formula & space group & functional & remark & result & experiment \\
\hline
15R-ZnS & - & DFT (r2SCAN) & - & theoretical minimum direct band gap 2.76 eV & ZnS (sphalerite, F-43m): band gap = 3.6 eV \\
K2VAsO5 & Pma2, #28 & hybrid DFT (HSE06) & - & theoretical minimum direct band gap 1.08 eV & - \\
Au3TaS4 & R3, #146 & hybrid DFT (HSE06) & - & theoretical minimum direct band gap 2.05 eV & - \\
La2OSe2 & P-3m1, #164 & hybrid DFT (HSE06) & - & theoretical minimum direct band gap 2.83 eV & - \\
Rb2PtTe2 & Immm & hybrid DFT (HSE06) & - & theoretical minimum direct band gap 2.26 eV & - \\
KCr3O8 & C2/m, #12 & hybrid DFT (HSE06) & - & theoretical minimum direct band gap 3.16 eV & - \\
Hg2MnTeO6 & R-3, #148 & hybrid DFT (HSE06) & - & theoretical minimum direct band gap 0.94 eV; mass per unit volume 9.07 g/cm^3; energy above the lowest-energy combination of other phases 52 meV/atom & - \\
(C6O2Cl4)(Cl2) & C2/c, #15 & r²SCAN+D4 & - & theoretical minimum direct band gap 1.54 eV & - \\
Sr2NiO2Cl2 & I4/mmm, #139 & hybrid DFT (HSE06) & - & theoretical minimum direct band gap 3.54 eV & - \\
SmYN2 & R-3m, #166 & hybrid DFT (HSE06) & 4f levels left out & theoretical minimum direct band gap 1.11 eV & - \\
rock-salt RbBr & Fm-3m & hybrid DFT (HSE06) & - & theoretical minimum direct band gap 5.44 eV & band gap = 7.7 eV (single crystal) \\
Sb7AsO12 & R3m & hybrid DFT (HSE06) & - & theoretical minimum direct band gap 4.46 eV; theoretical Eg^SOC 4.25 eV & - \\
RbCrCl3 & I4/mcm, #140 & r²SCAN+U & - & theoretical minimum direct band gap 0.34 eV & - \\
TaPtIn & F-43m & hybrid DFT (HSE06) & - & theoretical minimum direct band gap 1.48 eV & - \\
BiNbO4 & Pnna, #52 & hybrid DFT (HSE06) & - & theoretical minimum direct band gap 4.42 eV & BiNbO4 (P-1): band gap = 3.36 eV (powder, diffuse reflectance) \\
AgPa(BO3)2 & R-3, #148 & hybrid DFT (HSE06) & - & theoretical minimum direct band gap 4.22 eV & - \\